DFT results

## GaBAsP [R3m, no. 160], under uniaxial strain of +0.75% in the [1-100] direction
DFT (LDA) results
remark: without LO-TO splitting
top zone-centre optical mode: 726 1/cm

## BaPbSn2O6 [P4/mmm, no. 123]
DFT (PBEsol) results
remark: without LO-TO splitting
top zone-centre optical mode: 717 1/cm

## NaTaO3 [R3c]
MACE-MPA-0 (machine-learned potential) results
remark: without LO-TO splitting
top zone-centre optical mode: 929 1/cm

## TaSbO5 [I4mm, no. 107]
DFT (PBEsol) results
remark: without LO-TO splitting
top zone-centre optical mode: 1007 1/cm

## LaRu3Si2 [P6/mmm, no. 191], under uniaxial strain of -3% in the [0001] direction
MACE-MPA-0 (machine-learned potential) results
remark: without LO-TO splitting
top zone-centre optical mode: 391 1/cm

## TiO2 [C2221, no. 20]
rigid-ion Morse (force field) results
remark: without LO-TO splitting
top zone-centre optical mode: 984 1/cm
expt.: TiO2 (rutile, P42/mnm): highest zone-centre phonon 24.78 THz (B2g mode, Raman scattering)

## delafossite AgAlO2 [R-3m, no. 166]
DFT (PBEsol) results
remark: without LO-TO splitting
top zone-centre optical mode: 695 1/cm
expt.: highest zone-centre phonon 711 cm⁻¹ (3-layer polytype, powder, Raman)

## CaAl2 [I4/mmm, no. 139]
DFT (PBE) results
remark: without LO-TO splitting
top zone-centre optical mode: 251 1/cm

## Ga2PAs [P3m1], on the lattice of In2PAs
DFT (PBE) results
remark: without LO-TO splitting
top zone-centre optical mode: 252 1/cm

## Co2PtNi [P4/mmm, no. 123]
RPBE results
remark: without LO-TO splitting
top zone-centre optical mode: 245 1/cm

## Ga6PAs2Sb3 [P3m1, no. 156], fixed In6PAs2Sb3 cell
PET-OMat-S (machine-learned potential) results
remark: without LO-TO splitting
top zone-centre optical mode: 267 1/cm

## InGaAsSb [Pmm2, no. 25], fixed InGaPSb cell
MACE-MPA-0 (machine-learned potential) results
remark: without LO-TO splitting
top zone-centre optical mode: 237 1/cm

## FeBC [P-6m2, no. 187]
MACE-MPA-0 (machine-learned potential) results
remark: without LO-TO splitting
top zone-centre optical mode: 780 1/cm

## diamond (C), +3% (001) biaxial strain
DFT (PBEsol) results
remark: without LO-TO splitting
top zone-centre optical mode: 1256 1/cm
expt.: unstrained C (diamond, Fd-3m): highest zone-centre phonon 1332 cm⁻¹ (single crystal, T2g, Raman)

## Sb2S3 [C2/m], -1.5% biaxial strain in the (001) plane
PBE+D3(BJ) results
remark: without LO-TO splitting
top zone-centre optical mode: 320 1/cm

## Se2S [C2, no. 5]
PBE+D3(BJ) results
remark: without LO-TO splitting
top zone-centre optical mode: 305 1/cm